DFT results

RbLaS₂ (space group R3̄m) / PBE+D3(BJ) / volume 30.1 Å³/atom [experiment: volume = 30.54 Å³/atom (293 K, diffraction)]
Nb₄BCP₂ (space group P3̄m1) / PBEsol / volume 13.5 Å³/atom
RePtSb (space group F4̄3m) / LDA (remark: doubtful) / volume 19.3 Å³/atom
SrAu₂O₄ (space group I4₁/a) / PBEsol / volume 14.1 Å³/atom [experiment: volume = 13.88 Å³/atom (diffraction)]